Q: What does SevenNet-0 (machine-learned potential) give for Ag1 O4 Sb1 Zn1 [I-4, tetragonal]?
A: The formation energy is -1.03 eV per atom.

Task: estimate the GGA-PBEsol result for NbMoCo intermetallic [P3m1, trigonal].
Answer: formation energy 0.28 eV per atom

Q: What does HSE06+D3(BJ) give for C18H10Se4 [P-1, triclinic]?
A: The formation energy is 0.14 eV per atom.

Task: estimate the vdW-DF2 result for IrBiTe [Pmn21].
Answer: formation energy -0.15 eV per atom

Task: estimate the WC result for HfZrGe2O8 [P-42m].
Answer: formation energy -2.39 eV per atom

Task: estimate the LDA result for AuLi2 [Immm] (remark: doubtful: it includes the strain energy of another functional's geometry).
Answer: formation energy -0.47 eV per atom

Q: What does HSE give for ordered SrHf0.5Zr0.5Sb2 [P2/m, monoclinic] (remark: doubtful: it includes the strain energy of another functional's geometry)?
A: The formation energy is -0.92 eV per atom.

Task: estimate the vdW-DF2 result for HfRhPb intermetallic [Pnma, orthorhombic] (remark: doubtful: it includes the strain energy of another functional's geometry).
Answer: formation energy -0.09 eV per atom

Task: estimate the r2SCAN+SOC result for the zinc cadmium mercury sulfide Zn3CdHg2S6 [P1, triclinic] (remark: doubtful: it includes the strain energy of another functional's geometry).
Answer: formation energy -0.71 eV per atom

Q: What does PET-MAD-S 1.6 (machine-learned potential) give for CaIn2I4 [C2/m]?
A: The formation energy is -1.22 eV per atom.

Task: estimate the LDA result for CaCd [Pnma].
Answer: formation energy -0.36 eV per atom

Task: estimate the LDA result for the thallium nickel hydride Tl2NiH4 [I4/mmm, tetragonal] (remark: doubtful: it includes the strain energy of another functional's geometry).
Answer: formation energy 0.16 eV per atom

Q: What does GGA-PBEsol give for Ti3MoSe6 [R-3]?
A: The formation energy is -1.01 eV per atom.

Task: estimate the optB88-vdW result for Hf2NbSi2Ge [Cmmm] (remark: doubtful: it includes the strain energy of another functional's geometry).
Answer: formation energy -0.33 eV per atom

Q: What does MS-PBEl give for PdSn4 intermetallic [Ccce, orthorhombic]?
A: The formation energy is -0.29 eV per atom.
As measured, it has a formation enthalpy of -135 kJ/mol.

Task: estimate the PET-OMat-S (machine-learned potential) result for MgCoGe [P4/nmm].
Answer: formation energy -0.29 eV per atom

Q: What does HSE give for TaAu intermetallic [Cmme, orthorhombic] (remark: doubtful: it includes the strain energy of another functional's geometry)?
A: The formation energy is -0.10 eV per atom.

Q: What does GGA-PBEsol give for Pb3ZnSe3Te [Pmm2]?
A: The formation energy is -0.28 eV per atom.

Task: estimate the LDA result for Al5 As3 Bi3 In1 [P3m1, trigonal].
Answer: formation energy -0.11 eV per atom

Q: What does HSE give for TaTiIr10 intermetallic [Pmmm, orthorhombic] (remark: doubtful: it includes the strain energy of another functional's geometry)?
A: The formation energy is -0.54 eV per atom.

Task: estimate the HSE result for the yttrium nickel silicide YNi4Si6 [I-42m, tetragonal] (remark: doubtful: it includes the strain energy of another functional's geometry).
Answer: formation energy -0.46 eV per atom

Q: What does GGA-PBEsol give for Ba4Sr6NiPd intermetallic [Pmmm, orthorhombic]?
A: The formation energy is -0.08 eV per atom.

Q: What does RPA@PBEsol give for MnB2 [P6/mmm] (remark: doubtful: it includes the strain energy of another functional's geometry)?
A: The formation energy is -0.28 eV per atom.
Experimentally, it has a formation enthalpy of -0.325 eV/atom (298 K).

Task: estimate the MACE-MPA-0 (machine-learned potential) result for the copper bismuth telluride CuBiTe3 [Cmc2_1, orthorhombic].
Answer: formation energy -0.14 eV per atom

Task: estimate the PET-MAD-S 1.6 (machine-learned potential) result for Zr2TiBi [Cmcm] (remark: doubtful: it relaxed to a cell whose proportions differ from the given one's by over 8%).
Answer: formation energy -0.16 eV per atom

Task: estimate the HSE result for As1 Cl6 Li2 Rb1 [R-3, rhombohedral] (remark: doubtful: it includes the strain energy of another functional's geometry).
Answer: formation energy -1.45 eV per atom

Task: estimate the r²SCAN result for the uranium cobalt arsenide UCoAs2 [P4/nmm, tetragonal] (remark: doubtful: it includes the strain energy of another functional's geometry).
Answer: formation energy -0.65 eV per atom

Task: estimate the PET-OMat-S (machine-learned potential) result for Ba5Si [P4/mmm].
Answer: formation energy -0.05 eV per atom

Q: What does GGA-PBEsol give for YPdMn intermetallic [Pmma, orthorhombic] (remark: not the ground state; doubtful: a missing or small moment may come from starting with too little spin, or none)?
A: The formation energy is -0.21 eV per atom.

Task: estimate the vdW-DF3-opt1 result for Cl1 F6 K1 [R-3m, rhombohedral] (remark: doubtful: it includes the strain energy of another functional's geometry).
Answer: formation energy -1.38 eV per atom

Q: What does PET-OMat-S (machine-learned potential) give for SnCdTeSe [P4/mmm]?
A: The formation energy is -0.33 eV per atom.

Q: What does PET-OMat-S (machine-learned potential) give for the chromium tantalum tungsten nitride Cr2TaWN4 [P3, trigonal]?
A: The formation energy is -0.51 eV per atom.